HSE06 run on Ag2GaBO4 (I-4) finished: computed band gap = 2.07 eV
r²SCAN run on YFe2Al (Pmma) finished: volume = 17.4 Å³ per atom
G₀W₀@r2SCAN (with r2SCAN's spin-orbit coupling added) run on C2Te2F6 (No. 14) finished: computed least direct gap by G0W0 with spin-orbit coupling = 5.03 eV, computed excess of the least direct gap over the band gap by G0W0 with spin-orbit coupling = 0.02 eV
r²SCAN run on zinc-blende cadmium sulphide, ISPIN = 1 finished: volume = 25.4 Å³ per atom [measured: CdS (F-43m): volume 24.81 Å³/atom (diffraction)]
r²SCAN run on KYBeF6 (P21/m) finished: formation energy = -3.89 eV per atom
HSE06 run on BiGeTe3 (R-3) finished: computed band gap = 0.83 eV
HSE06 run on Cs2Ni3S4 (No. 69) finished: computed least direct gap = 2.81 eV
r²SCAN run on SbO(PO4) (No. 15) finished: shear modulus = 52 GPa, Young's modulus = 133 GPa
r²SCAN run on Sn3Ge (P-4m2), (110) surface finished: ionization potential = 4.66 eV
HSE06 run on ScAsTe (No. 62) finished: computed least direct gap = 0.58 eV, computed band gap with spin-orbit coupling = 0.47 eV
r²SCAN run on Ca5Al2Bi6 (No. 55), (201) facet finished: work function = 4.02 eV
r2SCAN+U run on Ag3V4O12 (No. 5) finished: formation energy = -1.77 eV per atom